- Au4Ag, thin film exposing the (001) face, thickness ≈ 7 Å, indexed as {110} in the underlying cubic cell: PBEsol work function 5.09 eV
- HfSeTe, Sb replacing Se in a sheet, 14.3% Sb substitution: PBEsol (remark: doubtful) work function 5.07 eV
- (11-20) Li2AlGa2As surface (#156), 8.5 Å thick film: PBEsol work function 3.89 eV
- BaMg2, thin film exposing the (10-10) face, thickness t ≈ 11 Å: r²SCAN work function 2.37 eV
- gold, thin film exposing the (110) face, thickness t ≈ 9 Å: PBE work function 4.97 eV
- (100) ordered Mg0.6Zn0.4O surface (#12), 4.3 Å thick film: TPSS work function 5.07 eV
- (110) TaW surface (#67), 9.2 Å thick film: r²SCAN work function 4.01 eV
- Sc2Al, thin film exposing the (10-10) face, ~13 Å thick, outermost Sc replaced by Li: PBEsol work function 3.82 eV
- nickel monoaluminide, thin film exposing the (110) face, ~12 Å thick, outermost Al replaced by Pt: PBE work function 5.13 eV
- SrSnP, (100) film, about 9 Å thick (on the ordered crystal's own axes): PBE work function 3.32 eV
- (100) hafnium silicon selenide surface (#129), 9.0 Å thick film: revTPSS work function 4.59 eV
- (10-10) zirconium nitride surface (#194), 8.3 Å thick film: PBE work function 3.43 eV; vs observed: ZrN (Fm-3m): work function = 3.9 eV
- VCrP2Se8 (#5), ultrathin sheet, 2-layer slab: rVV10 work function 5.16 eV
- (0001) ferric sulfide surface (#167), 11.7 Å thick film: PBE (remark: doubtful) work function 4.92 eV
- (110) ordered Zr0.5Ti0.5N surface (#123), 6.6 Å thick film: LDA work function 2.72 eV
- (100) MgIn3 surface (#139), 11.5 Å thick film: PBE work function 3.97 eV
- GaSn, thin film exposing the (100) face, ~11 Å thick, outermost Sn replaced by Pb: PW91 work function 3.93 eV
- Ta2S5 (Pmmn), (010) surface, 15.0 Å film: WC work function 5.16 eV
- (101) KNi2S2 surface (#139), 7.3 Å thick film: PBE work function 4.18 eV
- Ca4P2O (I4/mmm), (100) surface, 6.8 Å film: r²SCAN work function 3.07 eV
- (111) PdRu3 surface (#221), 17.5 Å thick film: r²SCAN+rVV10 work function 5.13 eV
- CoFe, thin film exposing the (100) face, thickness t ≈ 8 Å: PBE work function 4.04 eV
- InGaTe2 (R-3m), (11-20) surface, 6.4 Å film: r²SCAN work function 4.46 eV
- C (R-3m), sheet, 1 layer: optB86b-vdW (remark: doubtful) work function 4.36 eV; vs observed: C (P63/mmc): work function = 4.8 eV (film, 7 layers, Kelvin probe force microscopy in ultra-high vacuum)
- TiO (P-6m2), (11-20) surface, 4.2 Å film: LDA work function 3.09 eV; vs observed: TiO (phase not stated): work function = 4.7 eV (photoemission spectroscopy)
- (001) Cu3Al2 surface (#12), 12.9 Å thick film: PBE work function 4.20 eV
- (001) MgCuAl2 surface (#63), 14.1 Å thick film: rev-vdW-DF2 work function 4.41 eV
- (110) Co2Si-type distrontium germanide surface, 8.8 Å thick film: PBE work function 2.62 eV
- Ni3Al4 (C2/m), (001) surface, 18.6 Å film: RPBE work function 4.22 eV
- (010) Mg3NiC4 surface (#71), 10.8 Å thick film: PBE work function 4.04 eV
- (110) HfTi2N3 surface (#139), 6.5 Å thick film: PBEsol work function 2.60 eV
- (110) ordered Ta0.5Nb0.5Ru surface (#123), 8.7 Å thick film: PBE work function 4.64 eV